DFT results

| Formula | Symmetry | System | Theory | Remark | Result | measured |
|---|---|---|---|---|---|---|
| CoFe | Pm3̄m, cubic | - | PBEsol | - | maximum local spin moment 2.683 μ_B | ordered moment 2.9 μB (for Fe) |
| Mg₃FeF₈ | Cmmm, orthorhombic | - | HSE06 | - | maximum local spin moment 3.741 μ_B | - |
| NaLiMn₂O₄ | P2, monoclinic | - | PBE+U | - | maximum local spin moment 3.729 μ_B | - |
| SrMn₄O₉ | Pmmn, orthorhombic | - | r²SCAN | - | maximum local spin moment 2.950 μ_B | - |
| LaYV₈B₂ | P6/mmm, hexagonal | - | PBE | - | maximum local spin moment 0.000 μ_B | - |
| Sr₂MnPt₂O₇ | P4̄2₁m, tetragonal | - | r²SCAN | - | maximum local spin moment 3.710 μ_B | - |
| Ag2CoSnO4 | Pc | - | r²SCAN | - | maximum local spin moment 2.650 μ_B | - |
| FeAl₄O₇ | Cmcm, orthorhombic | - | r²SCAN | - | maximum local spin moment 3.660 μ_B | - |
| VCuCl₂F | P2/m, monoclinic | - | PBEsol | - | maximum local spin moment 1.918 μ_B | - |
| CsV2F7 | C2/c | - | PBE+U | - | maximum local spin moment 1.900 μ_B | - |
| SrMnBi₂ | I4̄m2, tetragonal | +1.5% uniaxial strain along [110] | r²SCAN | - | maximum local spin moment 4.099 μ_B | unstrained SrMnBi2 (I4/mmm): ordered moment 3.75 μB (single crystal, for Mn, 10 K, single-crystal neutron diffraction) |
| BaMnSb₂ | I4/mmm, tetragonal | +1.5% uniaxial strain along [110] | PBE | - | maximum local spin moment 3.782 μ_B; total energy per atom referenced to zero strain 1.470 meV atom⁻¹; σ_uniaxial (tensile > 0) 0.982 GPa | BaMnSb2 (I4/mmm): ordered moment 3.95 μB (for Mn, at 4 K, by neutron diffraction, on a single crystal) |
| westerveldite (iron arsenide) | - | -2.4% biaxial strain in the (010) plane | r²SCAN | - | maximum local spin moment 1.799 μ_B | unstrained FeAs (orthorhombic MnP-type, Pnma): ordered moment 0.5 μB (powder, for Fe, 12 K, neutron diffraction) |
| CdMn₃Se₄ | P3m1, trigonal | +2.4% biaxial strain in the (0001) plane, other dimensions held | PBE0 | - | maximum local spin moment 4.557 μ_B | - |
| LuCrO3 | Pnma | +3% biaxial strain in the (001) plane | r²SCAN | not the ground state | maximum local spin moment 2.400 μ_B | unstrained LuCrO3 (Pnma): ordered moment 2.51 μB (for Cr, 4.2 K) |
| rhombohedral chromium(III) chloride | R3̄, rhombohedral | - | LDA | - | maximum local spin moment 2.743 μ_B | ordered moment 2.86 μB (single crystal, for Cr, 5.5 K, single-crystal neutron diffraction) |
| V₃Mn₂Ga₆ | Pmmn, orthorhombic | - | PBE | - | maximum local spin moment 2.450 μ_B | - |
| CoNiBr₄ | - | freestanding sheet, +0.75% biaxial strain in its plane | LDA+U | - | maximum local spin moment 2.632 μ_B | - |
| Ti₃VO₈ | P4̄m2, tetragonal | -3% uniaxial strain along [001] | PBE | - | maximum local spin moment 0.935 μ_B; total energy per atom referenced to zero strain 3.740 meV atom⁻¹; σ_uniaxial (tensile > 0) -3.289 GPa | - |
| siderite (iron carbonate) | - | - | LDA | - | maximum local spin moment 3.390 μ_B | ordered moment 5 μB (calcite type, for Fe, neutron diffraction) |
| BiMnO₂F₂ | C2/c, monoclinic | - | r²SCAN | - | maximum local spin moment 3.770 μ_B | - |
| CaMnAsBr | Pmm2 | - | HSE06 | not the ground state | maximum local spin moment 4.533 μ_B | - |
| CdCl2-type nickel chloride | - | at 4.5 GPa | PBEsol | - | maximum local spin moment 1.434 μ_B | NiCl2 (R-3m) at ambient pressure: ordered moment 2.11 μB (for Ni) |
| VSeO₅ | Pnma, orthorhombic | on the lattice of SnSeO5 | HSEsol | - | maximum local spin moment 0.938 μ_B | - |
| KBaVO₃ | Cmce, orthorhombic | - | PBE+U | - | maximum local spin moment 1.800 μ_B | - |
| GdNi₂GaSi₂ | Cmcm, orthorhombic | - | PBE+U | - | maximum local spin moment 6.970 μ_B | - |
| Li₄NiSi₂O₇ | Cc, monoclinic | - | r²SCAN | - | maximum local spin moment 1.690 μ_B | - |
| rutile vanadium dioxide | P4₂/mnm, tetragonal | - | HSE06 | - | maximum local spin moment 1.023 μ_B | - |
| MnTiO4 | Cmmm | - | LDA+U | not the ground state | maximum local spin moment 2.940 μ_B | - |
| MnCoFe₄O₈ | F4̄3m, cubic | - | PBE+U | - | maximum local spin moment 4.470 μ_B | - |
| Li4Ti5Ni3O16 | Cm | - | r²SCAN | - | maximum local spin moment 1.620 μ_B | - |
| rhombohedral NdOF | R-3m | -4.5% biaxial strain in the (0001) plane, other dimensions held | PBEsol | - | maximum local spin moment 2.822 μ_B; total energy per atom referenced to zero strain 64.66 meV atom⁻¹; average in-plane normal stress (+ tensile, − compressive) -17.16 GPa | - |